Calculated properties

Q: What does SCAN+rVV10 give for WRh (Pmma)?
A: The N(E) within ~0.2 eV of E_F is 0.715 states/eV per atom and the Fermi velocity averaged over the Fermi surface is 5.141 10⁵ m/s.

Q: What does r2SCAN+SOC give for Rh2CdIn (P4/mmm, tetragonal)?
A: The N(E) within ~0.2 eV of E_F is 0.346 states/eV per atom and the Fermi velocity averaged over the Fermi surface is 5.805 10⁵ m/s.

Task: estimate the hybrid DFT (HSE06) result for Sr2NbO4 (I4/mmm) (-1% uniaxial strain along [110]).
Answer: N(E) within ~0.2 eV of E_F 0.287 states/eV per atom, total energy per atom referenced to zero strain 0.526 meV atom⁻¹ and σ (uniaxial, tension positive) -1.153 GPa

Q: What does hybrid DFT (HSE06) give for CaLaPdZn2 (Imm2, orthorhombic) ((100) biaxial strain, ε = +1.2%)?
A: The N(E) within ~0.2 eV of E_F is 0.618 states/eV per atom, the total energy per atom referenced to zero strain is 1.779 meV atom⁻¹ and the mean biaxial stress (tension positive) is 0.996 GPa.

Q: What does hybrid DFT (HSE06) give for Ir3Ni2 (C2/m, monoclinic)?
A: The N(E) within ~0.2 eV of E_F is 0.603 states/eV per atom.

Q: What does LDA (VWN) give for RhCuAl6 (Fm-3m) (remark: doubtful)?
A: The N(E) within ~0.2 eV of E_F is 0.383 states/eV per atom.

Task: estimate the DFT (LDA) result for BaMgZn2Ga2 (P-3m1).
Answer: N(E) within ~0.2 eV of E_F 0.447 states/eV per atom

Q: What does r2SCAN+rVV10 give for LaCuNiGe2 (I-4m2, tetragonal) (using the LaCuAuGe2 cell parameters)?
A: The N(E) within ~0.2 eV of E_F is 0.487 states/eV per atom.

Task: estimate the r2SCAN+SOC result for YZnGa5 (P4/mmm, tetragonal).
Answer: N(E) within ~0.2 eV of E_F 0.289 states/eV per atom

Q: What does AM05 give for AlB3N3Sb (Cm, monoclinic)?
A: The N(E) within ~0.2 eV of E_F is 0.112 states/eV per atom.

Q: What does vdW-DF-C09 give for Heusler ScCo2Sn?
A: The N(E) within ~0.2 eV of E_F is 0.442 states/eV per atom, the Fermi velocity averaged over the Fermi surface is 3.649 10⁵ m/s, the spin polarization near the Fermi level is 61.37 % and the maximum spin magnetic moment on a single atom is 0.538 Bohr magnetons.
When it is measured, the ordered moment is 0.55 μB (for Co, magnetization at 5 K).

Q: What does DFT (LDA) give for TaMoGe2Si2 (Amm2, orthorhombic)?
A: The N(E) within ~0.2 eV of E_F is 0.286 states/eV per atom.